Sr3SSe2 (P-3m1) (P = 0.5 GPa) was studied in DFT-r2SCAN, where its volume strain εV equals -1.037 %. LuMoO4Br (P-1) was studied in DFT-HSE06, where its a-axis lattice constant equals 5.961 Å, its length of lattice vector b equals 6.569 Å, its c lattice constant equals 6.942 Å, its ρ equals 5.667 g/cc, its avg. NN distance rNN equals 1.977 Å and its shortest O nearest-neighbour distance equals 1.736 Å. Within DFT-PBEsol, Ta4CuGa (I422) is found to have an elastic modulus C33 of 362.8 GPa, an elastic modulus C44 of 127.4 GPa, a Poisson's ratio νH in the Hill approximation of 0.276, a polycrystalline longitudinal elastic wave velocity vl of 4.932 km s⁻¹, an aggregate shear-wave velocity VS of 2.743 km s⁻¹ and a θD from elastic constants of 360.4 K. Within rev-vdW-DF2, CuAlTe2 (R3m) (+4.5% uniaxial strain along [1-100]) (remark: without LO-TO splitting) is found to have a maximum zone-center phonon frequency (no LO-TO splitting) of 339 cm⁻¹. GaAl2N3 (Immm) (at 4 GPa) was studied in DSH, where its computed band-gap energy equals 4.91 eV. In experiments on GaAl2N3 (alloy, P63mc), the band gap is 4.87 eV (film, optical transmittance and reflectance). Within DFT-r2SCAN, La4Se3O4 (Amm2) (biaxial ε∥ = -2.4%, (010) plane) is found to have a frequency of the lowest Γ-point optical mode (negative values denote imaginary frequencies) of 32.90 cm⁻¹ and a directionally averaged long-wavelength refractive index of 2.960. MgTiIrIn (F-43m) was studied in N12, where its elastic modulus C44 equals 85.55 GPa and its Poisson's ratio νH in the Hill approximation equals 0.343. Within DFT (LDA), FeRhCoSi (F-43m) is found to have a density of states N(E) averaged over approximately EF ± 0.2 eV of 1.538 states/eV per atom, a mean Fermi speed of 1.876 10⁵ m/s, a spin polarization near the Fermi level of -69.74 % and a maximum atom-resolved spin moment of 2.733 μB. Within DFT-r2SCAN, In2AlGaP3As (Cm) (biaxial ε∥ = +0.5%, (010) plane) is found to have a computed minimum direct band gap of 1.349 eV. Within optB86b-vdW, LiAg2SO4F (P-42m) is found to have a maximum phonon frequency at Γ (simulation cell) of 993.4 cm⁻¹. Within DFT (LDA), Zn3Si2GeP6 (C2) is found to have a mh* (harmonic average over directions) of 0.240 mₑ and an alloy formation enthalpy from the P-4m2 parent compounds ZnGeP2 and ZnSiP2 of -0.489 meV atom⁻¹. La2N (P-3m1) was studied in DFT-PBEsol, where its resistivity ρ at 300 K equals 33.2 μΩ-cm. Cu4Si (I4/m) (+1.5% axial strain in the [001] direction) was studied in DFT-HSE06, where its computed band-gap energy equals 0.00 eV. Ta6Nb (R-3) was studied in DFT-r2SCAN (remark: without LO-TO splitting), where its maximum zone-center phonon frequency (no LO-TO splitting) equals 166 cm⁻¹. LaYGaGe (Amm2) was studied in MACE-MPA-0 (machine-learned potential), where its frequency of the lowest Γ-point optical mode (negative values denote imaginary frequencies) equals 80.18 cm⁻¹. HfZrN2O (I4mm) (+1% axial strain in the [110] direction) was studied in PBEsol on HSE06 bands with spin–orbit coupling, where its electron mobility averaged over all directions at room temperature equals 183.7 cm²/Vs, its electron mobility parallel to the applied stress at room temperature equals 270.9 cm²/Vs and its electron mobility μe at room temperature averaged over directions normal to the stress axis equals 140.1 cm²/Vs. CaReF6 (R-3) was studied in DFT-r2SCAN, where its maximum atom-resolved spin moment equals 1.783 μB. Within DFT (LDA), LaYSbN2 (I4mm) is found to have a density of states N(E) averaged over approximately EF ± 0.2 eV of 0.760 states/eV per atom. Within PET-OMAD-S (machine-learned potential), Hf2HgI2Br2 (C2/m) (on the lattice of Ti2HgI2Br2) (remark: without LO-TO splitting) is found to have a maximum zone-center phonon frequency (no LO-TO splitting) of 192 cm⁻¹. NbZr2 (P6/mmm) was studied in DFT-r2SCAN, where its frequency of the lowest Γ-point optical mode (negative values denote imaginary frequencies) equals 46.97 cm⁻¹. Within DFT-PBEsol, Mg4Cu3In (P4/mmm) is found to have a density of states N(E) averaged over approximately EF ± 0.2 eV of 0.280 states/eV per atom. Cd2MgS2Te (Imm2) was studied in TPSS, where its electron band mass equals 0.16 mₑ. Al4Se3SCl4 (P3m1) was studied in PET-OMAD-S+D3(BJ) (machine-learned potential), where its polycrystalline shear modulus in the Voigt-Reuss-Hill approximation equals 14.31 GPa, its E_VRH equals 36.50 GPa, its elastic modulus C11 equals 76.09 GPa, its elastic modulus C12 equals 22.61 GPa, its elastic modulus C13 equals 7.48 GPa and its elastic modulus C33 equals 37.00 GPa. Within r²SCAN0, BiVO4 (C2/m) is found to have an average volume per atom of 15.4 Å3/atom. Measurements on BiVO4 (Pbcn) find a volume of 13.51 Å³/atom (diffraction). Within AK13, In7NAs6 (R3) (remark: doubtful: the gap is so narrow that the bands may be inverted) is found to have an electron band mass of 0.03 mₑ. NaSnBr3 (Cmc21) was studied in DFT (LDA), where its average volume per atom equals 29.5 Å3/atom. LaRu2SiAs (I4mm) was studied in DFT-r2SCAN, where its formation enthalpy equals -0.95 eV atom⁻¹. Within rev-vdW-DF2, GeS (P3m1) (biaxial ε∥ = +1%, (0001) plane) is found to have a strain energy of 1.088 meV atom⁻¹ and an average in-plane normal stress (+ tensile, − compressive) of 0.733 GPa. SrCaLi2P2 (P-3m1) was studied in DFT-PBEsol, where its mh* (harmonic average over directions) equals 0.246 mₑ, its polycrystalline shear modulus in the Voigt-Reuss-Hill approximation equals 40.28 GPa, its E_VRH equals 95.33 GPa, its elastic modulus C11 equals 116.8 GPa and its elastic modulus C12 equals 23.11 GPa. Within SCAN, GaAlB2As4 (Cm) (on the lattice of GaAlB2P4) is found to have a computed band-gap energy of 0.51 eV. rhombohedral BaTiO3 (R3m) was studied in DFT-HSE06, where its frequency of the lowest Γ-point optical mode (negative values denote imaginary frequencies) equals 166.6 cm⁻¹. La6AlInC2 (Fm-3m) was studied in AM05, where its formation enthalpy equals -0.23 eV atom⁻¹.